Calculated properties

Compound, Space group, Case, Theory, Remark, Result, lab value
hexagonal NaLuO₂, "P6₃/mmc, hexagonal", pressurized to 6 GPa, N12, -, frequency of the lowest Γ-point optical mode (negative values denote imaginary frequencies) 29.20 cm-1; average high-frequency dielectric constant 3.476; directionally averaged long-wavelength refractive index 1.865; optical anisotropy Δn (ne − no) -0.233, -
trigonal PdO₂, "P3̄m1, trigonal", -, r2SCAN+rVV10, -, hole effective mass (harmonic mean over directions) 3.211 mₑ, -
orthorhombic CsRb₄I₂Cl₃, "Immm, orthorhombic", -, HSE12s, -, bulk elastic modulus 12 GPa, -
cubic CsKRbIrH₆, "F4̄3m, cubic", -, DFT-r2SCAN, -, average electron effective mass 0.64 mₑ, -
tetragonal SnGeTe₄, "P4̄2c, tetragonal", -, DFT-PBEsol, -, density ρ 5.687 g/cm3; mean nearest-neighbor separation 2.640 Å; unit-cell parameter a 6.018 Å; unit-cell parameter c 11.32 Å; mean distance d_avg of the 2 nearest atoms from the Te site 2.698 Å, -
monoclinic InAsSb₂Se₂Te₄, "Pm, monoclinic", -, DFT (LDA), -, cell volume per atom 27.6 A^3/atom, -
Pt3S4TeSe, Cm, -, rev-vdW-DF2, -, formation enthalpy -0.45 eV per atom, -
SrSnN2, I-42d, -, PBEsol+D3(BJ), -, calculated energy gap 1.16 eV, -
tetragonal ZrGeO₄, "I4₁md, tetragonal", -, MACE-MPA-0 (machine-learned potential), without LO-TO splitting, ω_max(Γ) 766 cm-1, "ZrGeO4 (I41/a): highest zone-centre phonon = 802 cm⁻¹ (powder, Raman spectroscopy)"
Ni3Ge, P63/mmc, -1.2% uniaxial strain along [1-100], DFT-r2SCAN, -, cell volume per atom 11.0 A^3/atom, -
LaAuSe2, Pnnm, on the lattice of LaAuS2, DFT-HSE06, -, calculated energy gap 1.90 eV, -
RuGe2, Pnnm, on the lattice of PtGe2, DFT-PBEsol, -, frequency of the lowest Γ-point optical mode (negative values denote imaginary frequencies) 40.43 cm-1, -
tetragonal Na₂GeMoN₄, "I4̄, tetragonal", "+1.6% [001] uniaxial strain, lateral dimensions fixed", M06, -, calculated energy gap 3.71 eV, -
hexagonal TaMoSi, "P6̄2m, hexagonal", -, DFT-PBEsol, -, formation enthalpy -0.58 eV per atom, -
corundum-type In₂S₃, -, -0.5% (101̄0) biaxial strain, DFT-r2SCAN, -, strain energy per atom 0.399 meV/atom; mean biaxial stress (tension positive) -0.585 GPa, -
GaSi3C3N, Pm, -, B3PW91, -, calculated Eg (direct) 4.671 eV, -
tetragonal ZrAgGe₂, "P4/nmm, tetragonal", -, DFT-PBEsol, without LO-TO splitting, ω_max(Γ) 227 cm-1, -
eta-Mn₃N₂, -, -, DFT-PBEsol, -, electronic DOS in a window of about ±0.4 eV centered on the Fermi energy 0.640 states/eV per atom; largest single-site spin moment (m_max) 2.446 μB, "ordered moment = 3.4 μB (for Mn, 11 K, neutron powder diffraction)"
MgCdZnS3, P3m1, -, rVV10, -, hole effective mass (harmonic mean over directions) 0.443 mₑ, -
Mg2ZnN2, I4/mmm, -2.4% biaxial strain in the (100) plane, DFT-HSE06, -, calculated energy gap 1.04 eV, -
tetragonal VZrCN, "I4₁md, tetragonal", -, DFT-PBEsol, -, elastic stiffness constant C33 524.1 GPa; elastic stiffness constant C44 107.2 GPa; Voigt-Reuss-Hill Poisson ratio ν_VRH 0.260; longitudinal acoustic velocity (polycrystalline average) 8.404 km/s; transverse elastic wave velocity in the polycrystal 4.784 km/s; Debye temperature (elastic) 722.0 K, -
rhombohedral MgCN₂, "R3̄m, rhombohedral", -, DFT-PBEsol, without LO-TO splitting, ω_max(Γ) 2145 cm-1, -
Ba2AuP, R-3m, -, DFT-HSE06, -, calculated energy gap 1.13 eV, -
tetragonal BeSe, "P4₂/mnm, tetragonal", +1% [001] uniaxial strain, PET-MAD-S 1.6 (machine-learned potential), -, "strain energy per atom 0.820 meV/atom; uniaxial stress (+ tensile, − compressive) 1.392 GPa", -